crystal & symmetry & case & functional & cell volume per atom [Å³/atom] & expt. \\
\hline
Pd2AuIn & P4/mmm & - & MS1 & 16.3 & - \\
YLuO3 & R-3c & - & GGA-PBEsol & 13.8 & - \\
CsKNa2Cd4P4 & I4mm & - & r²SCAN & 26.6 & - \\
Mn6Te5S & R3, No. 146 & +0.8% uniaxial deformation along [11-20] & HISS & 24.2 & - \\
CuCrTe2 & R-3m & at 4 GPa & GGA-PBEsol & 23.3 & - \\
ordered AsGaS1.5Te1.5 & R3m, No. 160 & - & r2SCAN+rVV10 & 23.3 & - \\
Cu2CdGeS2Se2 & C2 & - & HSE & 21.7 & - \\
PdF2-type NiF2 & - & parallel (FM) spin order & GGA-PBEsol & 9.9 & NiF2 (P42/mnm): volume = 11.11 Å³/atom (diffraction) \\
Ga2PdPt3Y2 & P3m1, No. 156 & - & GGA-PBEsol & 18.2 & - \\
V5B6 & Cmmm, No. 65 & - & PET-OMAD-S (machine-learned potential) & 8.5 & - \\
NiAgCu12Ge2 & Imm2 & -3.6% biaxial strain in the (001) plane & PET-OMat-S (machine-learned potential) & 12.2 & - \\
Ni2PdPt2Fe5 & P4/mmm, No. 123 & -1.2% equibiaxial strain in (100) & GGA-PBEsol & 12.2 & - \\
Hg5MgS3Te3 & P3m1, No. 156 & - & GGA-PBEsol & 29.6 & - \\
Al2Ge2O7 & C2/m, No. 12 & pressure: 9 GPa & rigid-ion Morse (force field) & 10.3 & Al2Ge2O7 (C2/c) at ambient pressure: volume = 11.39 Å³/atom (diffraction) \\
Cd4Hg3Se3Te4 & R3m & - & GGA-PBEsol & 31.8 & - \\
ZnSc6S2 & P-62m, No. 189 & P-62m ordered phase, 67% dissimilar pairs & r²SCAN & 19.0 & - \\
Sr2CaMgCu4Sb4 & C2/m & -1% biaxial strain in the (001) plane & PET-OMAD-S (machine-learned potential) & 22.4 & - \\
ZnRh4Zr2Sc & R-3m, No. 166 & +3% equibiaxial strain in (11-20) & r²SCAN & 16.7 & - \\
Ga2NbV2 & P4/mbm, No. 127 & - & HSEsol & 14.4 & - \\
Hg2SeS & P-4m2 & - & HSEsol & 26.8 & - \\
BaO6Br2 & C2/c & - & HSE & 18.8 & volume = 17.99 Å³/atom (diffraction) \\
MgZn2S3 & I-4m2 & - & GGA-PBEsol & 20.3 & - \\
ordered Mg0.4Hg0.2Zn0.4Te & I-4m2, No. 119 & - & GGA-PBEsol & 31.4 & - \\
RuCuCe2Si2 & P-4m2, No. 115 & +0.75% equibiaxial strain in (001) & SevenNet-l3i5 (machine-learned potential) & 19.4 & - \\
C8H20AuF6N4P & C2/m, No. 12 & pressure: 2 GPa & rVV10 & 8.3 & C8H20AuF6N4P (C2/m) at ambient pressure: volume = 9.40 Å³/atom (90 K, diffraction) \\
ordered In0.5Ga0.5AlO3 & Cm, No. 8 & - & WC & 10.4 & - \\
CuNiCo & P3m1, No. 156 & pressure: 4 GPa & rSCAN & 10.7 & - \\
Pd2B & Pnnm & -0.8% uniaxial strain along [010] & GGA-PBEsol & 12.4 & unstrained Pd2B (Pnnm): volume = 12.47 Å³/atom (diffraction) \\
MnFe6Ge & P-6m2 & +1.2% uniaxial strain along [11-20] & SevenNet-0 (machine-learned potential) & 11.6 & - \\
ordered In0.5Al0.5Sb & R3m, No. 160 & +2% equibiaxial strain in (0001) & GGA-PBEsol & 32.8 & - \\
CuAgPdS4 & Imma, No. 74 & pressure: 3 GPa & PET-MAD-S 1.6 (machine-learned potential) & 18.0 & - \\
Mo8Ta & I4/mmm, No. 139 & - & MACE-MPA-0 (machine-learned potential) & 16.0 & - \\